First-principles data

Ba4Sn2O [P21/m]; r2SCAN; volume: 39.4 Å³ per atom
NaCu(SO4)F [C2/c]; r2SCAN+U; volume: 11.6 Å³ per atom
Y2Ag7 [Cmcm]; r2SCAN; volume: 20.0 Å³ per atom
TmNi3As2 [Pmmn]; r2SCAN+rVV10; volume: 14.3 Å³ per atom
FeTa2O6 [P42/mnm]; r2SCAN; volume: 11.5 Å³ per atom [experimental value: volume = 11.58 Å³/atom (diffraction)]
Nb6Cu7 [R-3m]; r2SCAN; volume: 14.4 Å³ per atom
CsSmS2 [R-3m]; r2SCAN+rVV10; volume: 29.9 Å³ per atom
ordered Mg0.25Hg0.75S [P-43m]; r2SCAN+rVV10; volume: 24.8 Å³ per atom
Ca6TiO8 [Fm-3m]; HSE06; volume: 13.9 Å³ per atom
L21 Rh2CuSn; r2SCAN; volume: 14.6 Å³ per atom [experimental value: volume = 14.51 Å³/atom (diffraction)]
Ga2V4O9 [C2/c]; r2SCAN+U; volume: 10.0 Å³ per atom
Li3PaS4 [P2/c]; r2SCAN; volume: 19.4 Å³ per atom
TiGeSi [Cmcm]; r2SCAN; volume: 15.2 Å³ per atom
Sc3Sb2S [Immm]; r2SCAN; volume: 22.8 Å³ per atom
AlN; PBEsol; volume: 10.5 Å³ per atom [experimental value: volume = 10.43 Å³/atom (diffraction)]
SbTe16Se7O56 [Cm]; HSE06+D3; volume: 15.1 Å³ per atom
Ba2VN3 [Cmce]; r2SCAN; volume: 18.5 Å³ per atom
Sc6S5 [C2/m]; r2SCAN; volume: 18.7 Å³ per atom
Hf2TiC2 [C2/m]; r2SCAN; volume: 14.0 Å³ per atom
Ag2CdSiSe2S2 [C2]; r2SCAN; volume: 23.9 Å³ per atom
orthorhombic perovskite CaTaO2N; r2SCAN; volume: 12.2 Å³ per atom
K4MgF6 [R-3c]; r2SCAN+rVV10; volume: 16.0 Å³ per atom
Zn15BeTa8N24 [P1]; r2SCANh; volume: 12.4 Å³ per atom
BaSrCaWO6 [Cm]; r2SCAN; volume: 14.4 Å³ per atom
Er2FeIr3 [P63/mmc]; r2SCAN; volume: 17.2 Å³ per atom
InSbO3 [R-3]; r2SCAN+rVV10; volume: 17.1 Å³ per atom
TiSnO4 [P-421m]; r2SCAN; volume: 11.2 Å³ per atom
Sc2SbS [R-3m]; PBEsol; volume: 20.4 Å³ per atom
thortveitite-type Ca2As2O7; r2SCAN; volume: 14.4 Å³ per atom
In5S7 [C2/m]; r2SCAN; volume: 22.9 Å³ per atom
Ag2HgGeTe3Se [Cm]; HSE06+D3; volume: 28.9 Å³ per atom
Mg2ZnBN3 [P63/mmc]; r2SCAN; volume: 12.1 Å³ per atom